{"compound": "TaWSe₄", "system": "neutral selenium vacancy (next to 1 Ta and 2 W) in a sheet, 36-atom cell", "method": "r²SCAN", "density of states N(E) averaged over approximately E_F ± 0.4 eV [states/eV per atom]": 0.382}
{"compound": "NaMnP(1 0 0) slab", "space_group": "P4/nmm", "system": "7.5 Å film", "method": "GGA-PBE", "density of states N(E) averaged over approximately E_F ± 0.2 eV [states/eV per atom]": 0.660, "spin polarization ratio near the Fermi energy [%]": -40.76, "maximum spin magnetic moment on a single atom [μB]": 2.822}
{"compound": "BiSbSeTe2", "space_group": "C2/m", "system": "sheet, 1 layer", "method": "PBE+D3(BJ)", "ionization potential (IP) [eV]": 5.1}
{"compound": "Ta₂VC₃", "space_group": "P-3m1", "method": "GGA-PBE", "ΔE_f [eV per atom]": -0.6}
{"compound": "ordered HfSnS₁.₅Se₂.₅", "space_group": "Cm", "method": "PET-OMat-S+D3(BJ) (machine-learned potential)", "compression modulus [GPa]": 36}
{"compound": "vulcanite (CuTe)", "system": "freestanding sheet, 3 layers", "method": "PBE+D3(BJ)", "nearest-neighbor distance averaged over all atoms [angstrom]": 2.595, "thickness between the outermost atoms [angstrom]": 17.64, "mean spacing of neighbouring layers [angstrom]": 6.848}
{"compound": "TiSSe", "system": "freestanding sheet", "method": "GGA-PBEsol", "a [angstrom]": 3.409, "thickness between the outermost atoms [angstrom]": 2.975}
{"compound": "rhombohedral Al₄C₃(11-20) slab", "system": "6.7 Å film", "method": "GGA-PBE", "electron affinity [eV]": 3.2}
{"compound": "Al2SiO5", "space_group": "Pnnm", "system": "Sn substituting for Al (6-fold site), 1 in 8", "method": "GGA-PBEsol", "remark": "doubtful", "total magnetization of the cell [μB]": 0.497, "maximum spin magnetic moment on a single atom [μB]": 0.184}
{"compound": "GaAl₅As₆", "space_group": "Pmm2", "system": "magnesium at the aluminum position (site 1 of 3), 10% Mg", "method": "GGA-PBE", "a [angstrom]": 4.068, "lattice parameter b [angstrom]": 12.19, "c [angstrom]": 5.778, "mean distance between the dopant and its 4 nearest neighbours [angstrom]": 2.590, "atomic volume change ΔΩ/Ω_0 [%]": 1.277}
{"compound": "SnC", "space_group": "P3m1", "system": "oxygen at the carbon position (site 1 of 3), 1 in 12", "method": "MACE-MPA-0 (machine-learned potential)", "substitution energy E_sub [eV]": -2.7}
{"compound": "4H-Ge", "space_group": "P63/mmc", "method": "HSEsol", "computed gap between the highest occupied and lowest unoccupied levels [eV]": 0.113}
{"compound": "ZnSiN₂", "space_group": "P3m1", "system": "indium at the zinc position, 1 in 9", "method": "GGA-PBE", "remark": "doubtful", "total magnetization of the cell [μB]": 0.330, "maximum spin magnetic moment on a single atom [μB]": 0.012}
{"compound": "Mg₅ZnO₆", "space_group": "Cmmm", "system": "gold at the magnesium position (site 3 of 3), 1 in 20", "method": "GGA-PBEsol", "a [angstrom]": 4.226, "lattice parameter b [angstrom]": 12.66, "c [angstrom]": 4.309, "mean distance between the dopant and its 6 nearest neighbours [angstrom]": 2.276, "atomic volume change ΔΩ/Ω_0 [%]": 2.153}
{"compound": "In2SeS", "space_group": "P-3m1", "system": "under -1.5% of biaxial strain in the (0001) plane", "method": "HSE06@PBE", "computed largest spacing between adjacent energy levels near the Fermi level [eV]": 1.513, "computed gap between the highest occupied and lowest unoccupied levels [eV]": 1.513}
{"compound": "wurtzite CuCl", "space_group": "P63mc", "measured": "CuCl (F-43m): formation enthalpy = -32.5 kcal/mol, or -0.705 eV/atom (298 K)", "method": "GGA-PBE", "remark": "doubtful: it includes the strain energy of another functional's geometry", "ΔE_f [eV per atom]": -0.4}
{"compound": "ordered Ge₀.₅Si₀.₅O₂(0 1 0) slab", "space_group": "Cc", "system": "4.4 Å film", "method": "HSE06@PBE", "electron affinity [eV]": 3.7}
{"compound": "rutile MnO₂", "system": "neutral oxygen vacancy, 24-atom cell, Mn-rich", "method": "r2SCAN+rVV10", "remark": "doubtful: it includes the strain energy of another functional's geometry", "defect formation energy [eV]": 0.2}
{"compound": "W4SSe7", "space_group": "P3m1", "system": "neutral W interstitial, 36-atom cell, from the pure elements", "method": "SevenNet-0 (machine-learned potential)", "remark": "doubtful: it includes the strain energy of another functional's geometry", "defect formation energy [eV]": 3.3}
{"compound": "PdNiSi2", "space_group": "Pmn21", "system": "(010) surface, 10.7 Å film", "method": "GGA-PBEsol", "WF [eV]": 4.8}
{"compound": "HfO2", "space_group": "P42/nmc", "system": "neutral Hf vacancy, 48-atom cell", "method": "r2SCAN+D3(BJ)-ATM", "total magnetization of the cell [μB]": 4, "maximum spin magnetic moment on a single atom [μB]": 0.660}
{"compound": "rocksalt NaF(0 0 1) slab", "space_group": "Fm-3m", "system": "9.3 Å film", "method": "SCAN", "remark": "doubtful: it includes the strain energy of another functional's geometry", "surface energy [J/m²]": 0.4}
{"compound": "HoBi", "space_group": "Fm-3m", "measured": "ordered moment = 10.3 μB (tetragonally distorted rock-salt, antiferromagnetic, single crystal, for Ho, single-crystal neutron diffraction refinement)", "method": "GGA-PBEsol", "⟨v_F⟩ [10⁵ m/s]": 1.168, "maximum spin magnetic moment on a single atom [μB]": 3.617}
{"compound": "ordered GaAs₀.₂Sb₀.₈", "space_group": "R3m", "system": "tellurium at the antimony position (site 1 of 4), 25% Te", "method": "GGA-PBEsol", "density of states N(E) averaged over approximately E_F ± 0.4 eV [states/eV per atom]": 0.269}
{"compound": "BaCuCoAs₂(1 0 0) slab", "space_group": "I-4m2", "system": "8.3 Å film", "method": "PW91", "WF [eV]": 3.5}
{"compound": "Mn₃P₂", "space_group": "C2/m", "method": "GGA-PBE", "density of states N(E) averaged over approximately E_F ± 0.4 eV [states/eV per atom]": 0.895, "spin polarization ratio near the Fermi energy [%]": -11.47, "maximum spin magnetic moment on a single atom [μB]": 2.509}
{"compound": "InSe", "space_group": "R3m", "system": "freestanding sheet, 3 layers", "method": "PBEsol+D3(BJ)", "ionization potential (IP) [eV]": 5.5}
{"compound": "ordered Ba₀.₅Ca₀.₅TiO₃", "space_group": "P4/mmm", "method": "r2SCAN+rVV10", "computed bandgap energy [eV]": 2.2}
{"compound": "2H-WS₂", "system": "under +2.4% of biaxial strain in the (0001) plane", "measured": "unstrained WS2 (P63/mmc): band gap = 1.4 eV (indirect, bulk)", "method": "PBE+D3(BJ)", "computed largest spacing between adjacent energy levels near the Fermi level [eV]": 0.754, "computed gap between the highest occupied and lowest unoccupied levels [eV]": 0.754}
{"compound": "NbN", "space_group": "I4₁md", "measured": "NbN (hexagonal epsilon-NbN, P63/mmc): Poisson's ratio = 0.272 (ceramic, 300 K, ultrasonic interferometry), longitudinal speed of sound = 8.77 km/s (ceramic, 300 K, ultrasonic interferometry), transverse speed of sound = 4.91 km/s (ceramic, 300 K, ultrasonic interferometry), Debye temperature = 738 K (ceramic, 300 K, from elastic constants, ultrasonic interferometry)", "method": "GGA-PBE", "elastic stiffness coefficient c44 [GPa]": 209.8, "ν (Hill average)": 0.203, "longitudinal sound velocity v_l (polycrystalline) [km s⁻¹]": 8.764, "v_t (polycrystal) [km s⁻¹]": 5.349, "Θ_D (elastic) [K]": 791.9}
{"compound": "ordered AlTe₀.₂₅Se₀.₅S₀.₂₅", "space_group": "P3m1", "method": "PBE+D3(BJ)", "a [angstrom]": 3.771, "c [angstrom]": 16.32}
{"compound": "Zr2CN", "space_group": "R-3m", "system": "(11-20) surface, 9.8 Å film", "method": "optB88-vdW", "computed bandgap energy [eV]": 0.0}